| crystal | space group | system | functional | theoretical band gap [eV] | expt. |
|---|---|---|---|---|---|
| monoclinic Al₂SrO₄ | - | - | G0W0 with spin-orbit coupling | 7.33 | optical gap = 6.5 eV (onset of fundamental absorption in VUV spectra) |
| β-VLi₃O₄ | - | - | an optimally tuned hybrid | 6.95 | optical gap = 3.87 eV (single crystal, UV-visible transmission edge) |
| Y₄SbTe₃ | R3̄m, rhombohedral | - | DFT (r2SCAN) | 0.00 | - |
| BaGe4O9 | P321 | - | hybrid DFT (HSE06) | 5.20 | - |
| Sc2AsSe | R-3m | - | DFT (r2SCAN) | 0.00 | - |
| CsBe4P3 | P4/mmm | - | hybrid DFT (HSE06) | 1.41 | - |
| MoBi₂O₆ | Pca2₁, orthorhombic | - | r2SCANh | 3.17 | optical gap = 2.66 eV (powder, microspheres, Tauc plot) |
| alpha-BaZn2As2 | Pnma | - | hybrid DFT (HSE06) | 0.78 | BaZn2As2 (tetragonal ThCr2Si2-type (beta), I4/mmm): band gap = 0.23 eV (ceramic, four-probe dc conductivity) |
| In₂PbS₄ | C2/m, monoclinic | treated as non-magnetic | DFT (r2SCAN) | 1.12 | - |
| Be₂MgTe₃ | Cmc2₁, orthorhombic | - | hybrid DFT (HSE06) | 3.14 | - |
| L21 InAg₂Sc | - | - | DFT (r2SCAN) | 0.00 | - |
| FeCa₂SbO₆ | P2₁/m, monoclinic | - | hybrid DFT (HSE06) | 3.67 | - |